| Compound | Space group | Case | Functional | Remark | Total magnetic moment per atom [μB per atom] | expt. |
|---|---|---|---|---|---|---|
| Fe2PtNi | P4mm, no. 99 | +2% strain applied along the [001] axis | DFT (PBEsol) | - | 1.59 | - |
| shandite-type Co3Sn2S2 | - | biaxially strained by -3% in the (11-20) plane, cell otherwise fixed | DFT (PBEsol) | - | 0.12 | unstrained Co3Sn2S2 (shandite, R-3m): saturation moment per atom = 0.1329 μB (magnetometry) |
| Li8Cu3Cr2O10 | P1, no. 1 | - | r2SCAN meta-GGA | - | 0.04 | - |
| TiNb2MoCo8 | P-4m2, no. 115 | -2% equibiaxial strain in (100) | DFT (PBE) | - | 0.27 | - |
| VOTe | Pmn2_1, no. 31 | lattice fixed to that of TaOTe | DFT (PBEsol) | - | 0.37 | - |
| TiVO4 | - | freestanding sheet, +1.5% in-plane uniaxial strain perpendicular to the shortest lattice vector | DFT (PBEsol) | - | 0.17 | - |
| FeAl2F9 | P-3m1, no. 164 | +2% equibiaxial strain in (0001) | RPBE+U | - | 0.42 | - |
| α-Fe2O3 | - | - | DFT (PBE) | - | 0.00 | saturation moment per atom = 0.002 μB (α (hematite), in a saturating field, along perpendicular to [111], weak ferromagnetic moment of canted antiferromagnet) |
| KCo2Hg9 | P6/mmm | - | DFT (PBEsol) | - | 0.21 | - |
| Fe3Ni3Se8 | C2/m | - | optB88-vdW | - | 0.17 | - |
| Fe3CoPdCu | Amm2, no. 38 | - | DFT (PBEsol) | - | 1.65 | - |
| MnAu2 | I4/mmm, no. 139 | - | DFT (PBEsol) | - | 1.33 | saturation moment per atom = 1.16 μB (tetragonal, in a saturating field, field-induced ferromagnetic state, extrapolated to infinite field and 0 K, magnetization) |
| face-centered cubic Co | - | - | SCAN | - | 1.80 | saturation moment per atom = 1.7 μB (fcc, approximate value) |
| Ag2FeNi3O8 | R-3m, no. 166 | - | DFT-LDA | - | 0.04 | - |
| MnNiCl4 | P4/nbm | - | optB86b-vdW | - | 0.50 | - |
| Bi2FeAlO6 | R3, no. 146 | -1.5% strain applied along the [0001] axis | HSEsol | not the ground state | 0.50 | - |